First-principles data

Crystal & Space group & Case & Functional & Remark & Result & measured \\
\hline
VNbO4 & P21/c & - & vdW-DF & - & density of states within about 0.4 eV of the Fermi level 0.526 states/eV per atom; spin polarisation near the Fermi level 92.01 %; largest spin moment on one atom 1.753 μB & - \\
tetragonal AgAl$_3$ & P4/mmm & - & RPBE+SOC & - & density of states within about 0.2 eV of the Fermi level 0.327 states/eV per atom; mean Fermi velocity 10.79 10⁵ m/s & - \\
HfTiO4 & P-4m2 & - & MACE-MPA-0 (machine-learned potential) & without LO-TO splitting & highest zone-center phonon frequency 671 cm⁻¹ & - \\
orthorhombic Zr$_5$TiCr$_4$Ga$_6$ & Amm2 & - & GGA-PBE & - & formation energy -0.3 eV per atom & - \\
monoclinic ZrTi$_3$Si$_4$ & Cc & +0.75% biaxial strain in the (001) plane & AM05 & - & density of states within about 0.4 eV of the Fermi level 0.414 states/eV per atom & - \\
SnHgTeSe & - & nanosheet & GGA-PBE & doubtful: the k-mesh, or the interpolation on it, may be too coarse & density of states within about 0.2 eV of the Fermi level 0.391 states/eV per atom & - \\
rhombohedral GeSi$_2$N$_4$ & R3m & - & SevenNet-0 (machine-learned potential) & - & volume 9 Å³ per atom & - \\
trigonal Ga$_6$P$_5$As & P3m1 & - & GGA-PBEsol & doubtful & mean electronic relative permittivity 10.76; long-wavelength refractive index (mean over directions) 3.280 & - \\
tetragonal MgZnO$_2$ & I$\bar{4}$2d & +0.5% biaxial strain in the (100) plane & PBE+D3 & - & energy relative to the unstrained cell 0.105 meV/atom; mean in-plane stress, positive in tension 0.240 GPa & - \\
orthorhombic TaNbP$_2$ & Imm2 & +0.8% biaxial strain in the (001) plane & GGA-PBEsol & - & energy relative to the unstrained cell 2.216 meV/atom; mean in-plane stress, positive in tension 2.917 GPa & - \\
hexagonal NbW$_3$S$_8$ & P$\bar{6}$m2 & +1% uniaxial strain along [0001] & GFN1-xTB (tight binding) & - & volume 17 Å³ per atom & - \\
orthorhombic SnWO$_5$ & Pmn2$_1$ & -1.5% uniaxial strain along [100] & GGA-PBE & - & lattice constant a 3.759 Å; lattice constant b 3.896 Å; lattice constant c 13.79 Å; density 6.290 g/cm³; mean distance to the nearest neighbour 1.897 Å; shortest distance from Sn to its first shell of neighbours 1.958 Å & - \\
zinc-blende InP & F-43m & +2.4% biaxial strain in the (110) plane & vdW-DF-cx & - & computed smallest direct gap 0.169 eV & unstrained InP (F-43m): band gap = 1.35 eV (300 K) \\
tetragonal Ba$_2$Mn$_3$As$_2$O$_2$ & I$\bar{4}$m2 & -3% uniaxial strain along [110] & GGA-PBEsol & - & mean transverse strain 0.945 % & - \\
rhombohedral Ti$_4$HfCN$_4$ & R3m & -2.25% biaxial strain in the (0001) plane & DFT-LDA & - & lattice constant a 2.948 Å; lattice constant c 37.41 Å; density 7.748 g/cm³; mean distance to the nearest neighbour 2.099 Å; shortest distance from C to its first shell of neighbours 2.092 Å; longest distance from C to its first shell of neighbours 2.094 Å & - \\
trigonal InGa$_2$NAs$_2$ & P3m1 & - & HSE & - & computed band gap 0.0 eV & - \\
TiTaMo2 & Imm2 & - & SevenNet-0 (machine-learned potential) & without LO-TO splitting & highest zone-center phonon frequency 208 cm⁻¹ & - \\
rhombohedral BiSbSe$_2$Te & R3m & -1.5% biaxial strain in the (0001) plane & PET-OMat-S+D3(BJ) (machine-learned potential) & - & volume 29 Å³ per atom & - \\
Mo2C & P-31m & - & GGA-PBE & - & density 8.987 g/cm³; mean distance to the nearest neighbour 2.110 Å; lattice constant a 5.229 Å; lattice constant c 4.774 Å; mean distance from the Mo site to its 3 nearest neighbours 2.113 Å & Mo2C (phase not stated): density = 9.167 g/cm³ (X-ray density) \\
monoclinic disilver carbonate (Ag$_2$CO$_3$) & P2$_1$/m & -0.8% uniaxial strain along [010] & HSE06@PBE & - & computed band gap 1.8 eV & unstrained Ag2CO3 (monoclinic, P21/m): band gap = 2.5 eV \\
rhombohedral nitrate of soda (NaNO$_3$) & R32 & - & GW (G0W0 from PBE) & - & computed band gap 7.2 eV & - \\
tetragonal YSi$_2$VO$_8$ & I$\bar{4}$m2 & - & GGA-PBE & - & volume 11 Å³ per atom & - \\
rhombohedral Ge$_3$Si & R3m & +1.2% biaxial strain in the (11-20) plane & GGA-PBE & - & energy relative to the unstrained cell 3.230 meV/atom; mean in-plane stress, positive in tension 1.824 GPa & - \\
Mo4S5Se3 & Cm & - & PBE+D3(BJ) & - & lattice constant a 25.25 Å; lattice constant b 3.196 Å; lattice constant c 5.533 Å; density 5.955 g/cm³; mean distance to the nearest neighbour 2.431 Å; β of the conventional cell 102.6 ° & - \\
Ba2AlTaO6 & Fm-3m & started as C2/m & MACE-MPA-0 (machine-learned potential) & - & Poisson's ratio (Hill average) 0.256; longitudinal speed of sound in a polycrystal 6.214 km/s; transverse speed of sound in a polycrystal 3.560 km/s; elastic Debye temperature 500.3 K & - \\
chromium(III) oxide chloride (CrOCl) & - & nanosheet & GGA-PBE & - & mean electron effective mass 0.97 electron masses & - \\
CuBr & - & sheet, on the lattice of CuI & GGA-PBEsol & - & ionization potential 5.2 eV & - \\
monoclinic Pr$_2$Cr$_2$Co$_{15}$ & C2/m & - & GGA-PBE & - & lattice constant a 9.424 Å; lattice constant b 8.440 Å; lattice constant c 6.299 Å; β of the conventional cell 99.20 ° & - \\
PbF4 & I4/mmm & at 2 GPa & PBE+D3(BJ) & - & volume 14 Å³ per atom & PbF4 (I4/mmm) at ambient pressure: volume = 14.48 Å³/atom (diffraction) \\
GaB3N3As & Cm & at 3 GPa & DFT-LDA & doubtful & hole mass (harmonic mean over directions) 0.391 m_e & - \\
low cristobalite (silicon(IV) oxide) & - & at 4 GPa & GGA-PBEsol & - & lattice constant a 4.752 Å; lattice constant c 6.447 Å; density 2.741 g/cm³; mean distance to the nearest neighbour 1.620 Å; shortest distance from O to its first shell of neighbours 1.620 Å; longest distance from O to its first shell of neighbours 1.624 Å & SiO2 (cristobalite, P41212) at ambient pressure: density = 2.26 g/cm³ (X-ray density, phase in fly ash sintered at 1200 C, X-ray diffraction); SiO2 (α-cristobalite, P41212) at ambient pressure: a = 4.978, c = 6.948 Å \\
tetragonal Pt$_2$BC$_2$ & I4/mmm & - & GGA-PBE & - & volume 11 Å³ per atom & - \\